Calculated properties

DFT (PBE) gives a neutral P vacancy in zinc-blende GaP (F-43m) (32-atom cell) (remark: doubtful) a theoretical widest gap near the Fermi level of 0.924 eV. Measurements on undoped GaP (F-43m) find a band gap of 2.26 eV (300 K).
DFT (r2SCAN) predicts that NaBiSn2O6 (R3, rhombohedral) has a theoretical widest gap near the Fermi level of 2.487 eV and a theoretical gap between filled and empty levels of 2.487 eV.
PBE0 predicts that TiSnGe2O8 (Cmmm, orthorhombic) has a theoretical widest gap near the Fermi level of 4.249 eV and a theoretical gap between filled and empty levels of 4.249 eV.
PBE0+D3(BJ) predicts that ordered Hf1.5Ti1.5N2O3 (Amm2, orthorhombic) has a theoretical widest gap near the Fermi level of 3.890 eV and a theoretical gap between filled and empty levels of 3.890 eV.
GFN1-xTB (tight binding) predicts that Ga replacing Si (Ga_Si) (site 4 of 5) in SnSi5C6 (P3m1, trigonal) (1 of 15 replaced) has a theoretical widest gap near the Fermi level of 1.768 eV and a theoretical gap between filled and empty levels of 0.000 eV.
DFT (PBEsol) predicts that B substituting for C in 2H-SiC (P63mc) (1 in 24) has a theoretical widest gap near the Fermi level of 1.899 eV and a theoretical gap between filled and empty levels of 0.000 eV. Experiment gives undoped SiC (2H, P63mc) a band gap of 3.3 eV (indirect).
r²SCAN+rVV10 gives CuGaSiO4 (Cc, monoclinic) a theoretical widest gap near the Fermi level of 0.896 eV and a theoretical gap between filled and empty levels of 0.896 eV.
HSE06+D3(BJ) gives a neutral Mg-on-Si antisite (Mg_Si) in chalcopyrite MgSiAs2 (supercell of 32 atoms) (remark: doubtful: the moment doesn't fit the electron count, so bands are partly filled on this k-mesh) a theoretical widest gap near the Fermi level of 1.555 eV, a theoretical gap between filled and empty levels of 0.000 eV, a net spin moment of the cell of 1.7 μB and a largest spin moment on one atom of 0.146 μB. When undoped MgSiAs2 (I-42d) is measured, the band gap is 1.83 eV.
hybrid DFT (HSE06) gives pyrochlore Cd2Sb2O7 a theoretical widest gap near the Fermi level of 1.984 eV and a theoretical gap between filled and empty levels of 1.984 eV.
DFT (PBE) gives Nb replacing W (Nb_W) in WO3 (P-42_1m, tetragonal) (1 of 8 replaced) a theoretical widest gap near the Fermi level of 1.292 eV and a theoretical gap between filled and empty levels of 0.000 eV. As measured, undoped WO3 (P21/c) has a band gap of 2.7 eV (indirect).
r²SCAN+rVV10 gives a neutral Hf vacancy in HfZrO4 (I41/a) (24-atom cell) a theoretical widest gap near the Fermi level of 3.969 eV and a theoretical gap between filled and empty levels of 0.000 eV.
DFT (PBEsol) gives Ga replacing Cd (Ga_Cd) (site 2 of 3) in ordered Mg0.25Cd0.75Te (R3m, rhombohedral) (1 of 12 replaced) a theoretical widest gap near the Fermi level of 0.555 eV and a theoretical gap between filled and empty levels of 0.000 eV.
PBE0 gives MoSSe (P-6m2, hexagonal) a theoretical widest gap near the Fermi level of 1.688 eV and a theoretical gap between filled and empty levels of 1.688 eV. When MoSSe (Janus 1H monolayer, P3m1) is measured, the optical gap is 1.75 eV (monolayer, 77 K, photoluminescence).
DFT (PBEsol) gives Ge replacing Al (Ge_Al) in GaAlO3 (R3c, rhombohedral) (doped with 12.5% germanium) a theoretical widest gap near the Fermi level of 3.234 eV and a theoretical gap between filled and empty levels of 0.000 eV. In experiments on GaAlO3 (alloy, R-3c), the band gap is 6.45 eV (film, XPS energy-loss onset).
DFT (LDA) gives ordered Mg0.75Cd0.25F2 (P2/m, monoclinic) a theoretical widest gap near the Fermi level of 4.602 eV and a theoretical gap between filled and empty levels of 4.602 eV.
HSE03 predicts that a neutral O interstitial in stishovite (SiO2) (P42/mnm) (24-atom cell) has a theoretical widest gap near the Fermi level of 7.197 eV and a theoretical gap between filled and empty levels of 7.197 eV. In experiments on undoped SiO2 (P42/mnm), the optical gap is 8.75 eV (single crystal, 290 K, optical absorption threshold).
HSE06@PBE gives a neutral Ge-on-Mg antisite (Ge_Mg) (site 1 of 2) in ordered MgGe0.5Si0.5O3 (R3, rhombohedral) (supercell of 40 atoms) a theoretical widest gap near the Fermi level of 3.747 eV and a theoretical gap between filled and empty levels of 3.747 eV.
hybrid DFT (HSE06) gives ordered Sn0.5Ge0.5O2 (Cmmm, orthorhombic) a theoretical widest gap near the Fermi level of 2.826 eV and a theoretical gap between filled and empty levels of 2.826 eV.
DFT (r2SCAN) gives rhombohedral perovskite KNbO3 a theoretical widest gap near the Fermi level of 2.824 eV and a theoretical gap between filled and empty levels of 2.824 eV.
mBJ predicts that Ga replacing Zn (Ga_Zn) (site 1 of 3) in ordered Mg0.25Zn0.75O (P3m1, trigonal) (1 of 12 replaced) has a theoretical widest gap near the Fermi level of 2.510 eV and a theoretical gap between filled and empty levels of 0.000 eV. When Mg0.25Zn0.75O (alloy, P63mc) is measured, the band gap is 3.83 eV (film, optical absorption).
HSE06+D3(BJ) gives In replacing Sn (In_Sn) (site 2 of 2) in ordered Mg0.5Cd0.5SnO3 (R3, rhombohedral) (doped with 25% indium) (remark: doubtful) a theoretical widest gap near the Fermi level of 2.833 eV, a net spin moment of the cell of 0.999 μB and a largest spin moment on one atom of 0.167 μB.
PBE+D3(BJ) gives P substituting for Se in WSSe (P-3m1) (12.5% P) a theoretical widest gap near the Fermi level of 0.610 eV and a theoretical gap between filled and empty levels of 0.000 eV. In experiments on WSSe (P3m1), the optical gap is 1.84 eV (film, 1 layer, photoluminescence band centre).
HSE06@PBE predicts that neutral interstitial O (O_i) in BN (P-6m2, hexagonal) (supercell of 36 atoms) has a theoretical widest gap near the Fermi level of 4.704 eV and a theoretical gap between filled and empty levels of 4.704 eV. Measurements on undoped BN (P-6m2) find an optical gap of 6.04 eV (deep-UV cryogenic micro-photoluminescence of the exciton).
HSE06@PBE predicts that Se replacing S (Se_S) (next to 3 Cd and 1 Zn) in ordered Cd0.5Zn0.5S (P3m1, trigonal) (1 of 18 replaced) has a theoretical widest gap near the Fermi level of 2.315 eV and a theoretical gap between filled and empty levels of 2.315 eV.
revPBE predicts that ordered Ge0.9Si0.1 (Cm, monoclinic) has a theoretical widest gap near the Fermi level of 0.286 eV and a theoretical gap between filled and empty levels of 0.286 eV.
DFT (LDA) gives a neutral Se-on-Te antisite (Se_Te) (site 2 of 3) in ordered W0.5Mo0.5Se0.5Te1.5 (P3m1, trigonal) (supercell of 24 atoms) a theoretical widest gap near the Fermi level of 0.530 eV and a theoretical gap between filled and empty levels of 0.530 eV.
rVV10 predicts that a neutral As-on-Pb antisite (As_Pb) in PbAs2Se2Te2 (R-3m, rhombohedral) (supercell of 28 atoms) has a theoretical widest gap near the Fermi level of 0.235 eV and a theoretical gap between filled and empty levels of 0.000 eV.
DFT (r2SCAN) predicts that MgHg2Zn3S6 (Cm, monoclinic) has a theoretical widest gap near the Fermi level of 1.507 eV and a theoretical gap between filled and empty levels of 1.507 eV.
WC predicts that Sr replacing K (Sr_K) (site 1 of 4) in K6BiSbS8 (Cm, monoclinic) (doped with 16.7% strontium) has a theoretical widest gap near the Fermi level of 1.082 eV and a theoretical gap between filled and empty levels of 0.076 eV.
PBE0 predicts that neutral interstitial H (H_i) in TiSiC2 (P6_3mc, hexagonal) (supercell of 32 atoms) has a theoretical widest gap near the Fermi level of 1.837 eV and a theoretical gap between filled and empty levels of 0.000 eV.
DFT (LDA) gives HfSi3O8 (C2/m, monoclinic) a theoretical widest gap near the Fermi level of 3.280 eV and a theoretical gap between filled and empty levels of 3.280 eV.
HSE06@PBE predicts that substitutional Si (Si_C) in cubic diamond (C) (1 of 54 replaced) has a theoretical widest gap near the Fermi level of 4.925 eV and a theoretical gap between filled and empty levels of 4.925 eV. When undoped C (diamond, Fd-3m) is measured, the band gap is 5.5 eV (300 K).